{"formula": "rock-salt hafnium carbide", "observed": "a = 4.637 Å", "xc": "optB88-vdW", "a-axis length [angstrom]": 4.650}
{"formula": "barite-type lead sulfate", "xc": "revPBE+D3", "remark": "D3 may have made this false", "electronic contribution to the dielectric constant": 3.68}
{"formula": "α-MgH2", "sg": "P42/mnm", "observed": "volume = 10.27 Å³/atom (diffraction)", "xc": "LDA", "volume [Å³/atom]": 9.7}
{"formula": "MgO (magnesium oxide)", "observed": "volume = 9.31 Å³/atom (296 K, diffraction)", "xc": "PBE+D3", "volume [Å³/atom]": 9.3}
{"formula": "β-ferrous sulfate", "observed": "FeSO4 (phase not stated): formation enthalpy = -928.4 kJ/mol (298 K)", "xc": "BEEF-vdW, with its ensemble's spread", "heat of formation [eV per atom]": -1.23}
{"formula": "Cs2HgSn3S8", "sg": "P212121", "observed": "a = 7.667, b = 12.341, c = 17.901 Å (293 K, diffraction, on the paper's own axes)", "xc": "rev-vdW-DF2", "a-axis length [angstrom]": 7.694, "lattice parameter b [angstrom]": 12.186, "unit cell dimension c [angstrom]": 18.071}
{"formula": "TlCuSe2", "sg": "I-42d", "observed": "formation enthalpy = -97.91 kJ/mol (298 K, EMF)", "xc": "PBE+D3", "heat of formation [eV per atom]": -0.17}
{"formula": "jamesonite (Pb4FeSb6S14)", "xc": "vdW-DF3-opt2", "spin magnetic moment of Fe [μB]": 0.00}